Calculated properties

6H-IrSrO<sub>3</sub> [No. 15], (001) facet, outermost layer half a layer of Ir, subsurface O; r2SCAN; work function 4.5 eV [measured: IrSrO3 (orthorhombic perovskite, Pnma): work function 5.3 eV (film, XPS secondary electron cut-off)]
CuAgPSe<sub>4</sub> [No. 82], (001) facet, outermost layer 2 Se, subsurface AgCu; r2SCAN+rVV10; work function 5.4 eV